Simulation summary

Crystal  Symmetry  Method  Result  measured
ScTi₄S₈  #166  r2SCAN  E_f -1.71 eV per atom  -
Ta₄MoOSe₉  #160  r2SCAN+rVV10  E_f -1.00 eV per atom  -
Zr₃Pd₄P₃  #62  r2SCAN  ρλ along the worst axis 54.1 ×10⁻¹⁶ Ω m²  -
VPdCu  #129  r2SCAN  hyperbolic spectral bandwidth Δ(ħω) 0.00 eV; mean imaginary part of the interband dielectric function from 800 to 2500 nm 46  -
PrFe(CN)6·4H2O  Cmcm  r2SCAN+rVV10  first-neighbor distance r(O–H) 0.97 Å; first-neighbor distance r(C–N) 1.16 Å; first-neighbor distance r(Fe–C) 1.90 Å; first-neighbor distance r(Pr–O) 2.45 Å  -
FePt₅Ag₂  #139  r2SCAN  average Bader volume per Fe atom 9.4 Å³; average Bader volume per Pt atom 16.9 Å³; average Bader volume per Ag atom 14.8 Å³  -
LaPtAu₁₁  #12  r2SCAN  electronic density of states at the Fermi level N(E_F) 0.28 per eV per atom  -
BaPt₃In₂  #191  r2SCAN  elastic constant C11 160 GPa; elastic constant C12 59.2 GPa; elastic constant C13 90.0 GPa; elastic constant C33 241 GPa; elastic constant C44 48.2 GPa  -
HfCo₂Au  #123  r2SCAN  number of electrons in occupied 5d states per Hf atom 3.2; occupied Hf 5d band center relative to the Fermi level -3.32 eV; number of electrons in occupied 3d states per Co atom 7.9; occupied Co 3d band center relative to the Fermi level -1.89 eV; number of electrons in occupied 5d states per Au atom 9.5; occupied Au 5d band center relative to the Fermi level -6.07 eV  -
C₁₀H₉AuBrNS  #2  HSE06  calculated band gap 3.90 eV  -
Zr3WN6  Cmc21  GW (G0W0 from r2SCAN)  calculated lowest direct bandgap 2.88 eV; quasi-particle pole strength at the valence band top 0.76; quasiparticle renormalization factor Z at the CBM 0.79; calculated band gap with SOC 2.56 eV; calculated direct gap E_g,dir with spin-orbit coupling included 2.87 eV  -
NbV₂In  #123  r2SCAN  free-carrier plasma frequency 2.22 eV; square root of the mean-square Fermi velocity 2.76 ×10⁵ m/s; product of resistivity and mean free path 30.3 ×10⁻¹⁶ Ω m²; minimum plasma frequency 1.47 eV; ω_p,max 2.51 eV; figure of merit ρλ along the optimal transport axis 24.2 ×10⁻¹⁶ Ω m²  -
MgCrF₅  #14  HSE06  calculated lowest direct bandgap 4.90 eV  -
KNb₁₃O₃₃  #12  r2SCAN  m*_DOS (electrons) 1.6 m0; N_C (300 K) 4.9e+19 per cm³; energy separation to the next conduction band 0.11 eV; hole effective mass m_h* 7.9 m0; valence band DOS mass 6.7 m0; effective density of states in the valence band at 300 K 4.3e+20 per cm³  -
C₁₃H₉Cl₂N₅OS₂  #2  r2SCAN + spin-orbit coupling  spin splitting ΔE_VB 0.00 meV; valence-band spin-splitting coefficient α 0.00 eV Å; conduction-electron spin splitting 0.00 meV; conduction band spin splitting parameter α_c 0.00 eV Å  -
Ti2NiIr2CuGa2  P-4m2  r2SCAN  average Bader volume per Ti atom 9.1 Å³; average Bader volume per Ni atom 12.7 Å³; average Bader volume per Ir atom 21.3 Å³; average Bader volume per Cu atom 12.4 Å³; average Bader volume per Ga atom 12.1 Å³  -
eta-diiron carbide  -  r2SCAN  principal EFG component V_zz at the Fe site -2.97 ×10²¹ V/m²; Fe quadrupolar asymmetry parameter η_Q 0.28; principal EFG component V_zz at the C site -0.35 ×10²¹ V/m²; C quadrupolar asymmetry parameter η_Q 0.81  -
Th₃AuC  #63  r2SCAN  unscreened plasma energy of the conduction electrons 3.49 eV; minimum unscreened plasma energy over polarizations 3.15 eV; energy of the lowest plasmon mode 13.52 eV; plasmonic FOM (−Re ε/Im ε) at 633 nm 0.47; solar absorptance α_s (opaque) 36 %; visible light transmittance of a 10 nm film 24 %  -
HfTiZn6  P4/mmm  r2SCAN  total magnetic moment per atom 0.00 Bohr magnetons per atom  -
Pd₁₂PtSb₃  #123  r2SCAN  DOS at E_F with SOC 0.36 per eV per atom  -
Li8InO6  R-3  r2SCAN  E_f -1.85 eV per atom  -
Y₄Cu₃In  #25  r2SCAN  elastic constant C11 81.9 GPa; elastic constant C12 52.0 GPa; elastic constant C13 59.3 GPa; elastic constant C22 106 GPa; elastic constant C23 52.4 GPa; elastic constant C33 97.8 GPa  -
Rb₄CaZn₃F₁₂  #229  r2SCAN  E_f -3.04 eV per atom  -
C42H22N8O2  C2  r2SCAN+rVV10  number of electrons in occupied 2p states per C atom 2.6; centre of gravity of the occupied C 2p states with respect to the top of the valence band -5.63 eV; number of electrons in occupied 1s states per H atom 0.6; centre of gravity of the occupied H 1s states with respect to the top of the valence band -6.24 eV; number of electrons in occupied 2p states per O atom 4.6; centre of gravity of the occupied O 2p states with respect to the top of the valence band -5.13 eV  -
Ru3Sn7  Im-3m  r2SCAN  electronic density of states at the Fermi level N(E_F) 0.42 per eV per atom  -
clinopyroxene CaFeGe₂O₆  -  HSE06  largest sphere-integrated Fe moment magnitude 3.48 μ_B  ordered moment 4.4 μB (for Fe, 4 K, neutron powder diffraction)
SrYNi₂P₂  #164  r2SCAN  average Bader volume per Sr atom 18.2 Å³; average Bader volume per Y atom 14.4 Å³; average Bader volume per Ni atom 15.9 Å³; average Bader volume per P atom 22.6 Å³  -
CsTl(BH₄)₂  #166  r2SCAN  elastic constant C11 24.8 GPa; elastic constant C12 10.1 GPa; elastic constant C13 11.5 GPa; elastic constant C33 18.8 GPa; elastic constant C44 10.4 GPa; elastic constant C14 5.1 GPa  -
YNi12  I4/mmm  r2SCAN  electronic density of states at the Fermi level N(E_F) 1.47 per eV per atom  -
Mg₂CoRuGe₂  #72  r2SCAN  Co 3d partial density of states at the Fermi level per eV per Co atom 0.55; Ru 4d partial density of states at the Fermi level per eV per Ru atom 0.39; Ge 4s partial density of states at the Fermi level per eV per Ge atom 0.013; Ge 4p partial density of states at the Fermi level per eV per Ge atom 0.28  -
K₂AuU₂Se₆  #12  HSE06  calculated lowest direct bandgap 0.92 eV  -
BaGa₂Ge₂O₈  #15  r2SCAN  volume 15.8 Å^3/atom  volume 15.65 Å³/atom (diffraction)